Crystal  Space group  Case  Functional  Remark  Result  expt.
Ir2NiSi6  I4/mmm  (100) facet, 7.9 Å slab  PBEsol  -  γ_surf 1.6 J/m2  -
GaBAs2  R3m  -  SCAN  -  calculated direct gap Eg,dir 0.513 eV  -
α-cristobalite germanium dioxide  P41212  (001) facet, 10.8 Å slab  LDA  -  electron affinity χ 6.1 eV  -
AlB3P2As2  R3m  (11-20) surface, 6.8 Å film  PET-OMAD-S (machine-learned potential)  -  γ_surf 1.2 J/m2  -
TaNb2CN2  Immm  neutral Nb vacancy defect (VNb), 30-atom supercell  r²SCAN  doubtful: the cells may differ in a second way, such as a distortion that only some of them made, so their differences needn't come from the stated change  density of states within about 0.4 eV of the Fermi energy 0.340 states/eV per atom  -
chalcopyrite InGaP2  I-42d  (110) surface, 8.0 Å film  HSE06@PBE  -  calculated direct gap Eg,dir 2.287 eV  bulk InGaP2 (alloy, F-43m): band gap 1.9 eV (295 K)
HgMgSe2  P3m1  -  PBEsol  doubtful: the gap is so narrow that the bands may be inverted  harmonic average of the effective mass of holes over crystal directions 0.116 m_0  -
ordered In0.875Ga0.125As  Pm  -  LDA  -  cell parameter a 7.329 angstrom; b lattice parameter 4.233 angstrom; unit-cell parameter c 14.04 angstrom; conventional-cell β 100.0 °  -
Pb3SeTe2  I4/mmm  -  PBEsol  -  cell parameter a 4.488 angstrom; unit-cell parameter c 18.94 angstrom; ρ_calc 8.319 g/cm3; average distance from each atom to its closest neighbor 3.106 angstrom; average distance d_avg from Se to the 6 nearest atoms 3.128 angstrom  -
2H-tantalum disulfide  -  2D sheet, 2L  AM05  -  work function φ 5.9 eV  TaS2 (P63/mmc): work function 5.6 eV
face-centered cubic palladium  -  neutral interstitial O (O(i)), relative to the pure elements, supercell of 27 atoms  LDA  -  formation enthalpy 1.3 eV  -
SnSi2  I4/mmm  (100) surface, 5.0 Å film  PBEsol  -  work function φ 4.4 eV  -
BiSi2NbO8  I-4m2  -  r²SCAN  -  calculated energy gap 1.2 eV  -
rock-salt magnesium telluride  -  (001) facet, 11.9 Å slab  PBE  -  ionization potential (IP) 5.1 eV  -
ordered AlTa0.5Nb0.5O4  Cm  Al-site Zn (ZnAl) (site 1 of 2), 1/6 substitution  HSE06+D3(BJ)  -  calculated width of the largest electronic gap close to EF 3.965 eV; calculated HOMO-LUMO energy gap ΔEHL 1.165 eV; net spin magnetization integrated over the cell 1 μ_B; highest spin moment of any atom 0.407 μ_B  -
BP (boron phosphide)  -  slab model of the (110) surface, with a thickness of about 10 Å  HSE06@PBE  -  electron affinity χ 4.7 eV  -